DFT results

BaMgSe2O6 [No. 148] / SevenNet-0+D3(BJ) (machine-learned potential) / average volume per atom: 15.2 Å^3/atom
HfRuN [No. 129] / WC / average volume per atom: 12.4 Å^3/atom
BaSrLaRuO6 [R3], +1.5% uniaxial strain along [11-20] / GGA-PBEsol (remark: not the ground state) / average volume per atom: 15.0 Å^3/atom
TiNbMoZn [No. 99], -2% uniaxial deformation along [001] / r²SCAN+rVV10 / average volume per atom: 15.7 Å^3/atom
GeSnO4 [Pmmm] / r2SCAN meta-GGA / average volume per atom: 10.8 Å^3/atom
In5P2As2Sb [No. 8], +0.8% uniaxial deformation along [100] / r²SCAN+D3(BJ)-ATM / average volume per atom: 28.3 Å^3/atom
BeZnSTe [No. 160], +0.8% uniaxial deformation along [0001] / mBEEF / average volume per atom: 21.3 Å^3/atom
zinc-blende cadmium(II) sulfide [No. 216], -0.5% uniaxial deformation along [001] / rVV10 / average volume per atom: 26.2 Å^3/atom [experiment: unstrained CdS (F-43m): volume 24.81 Å³/atom (diffraction)]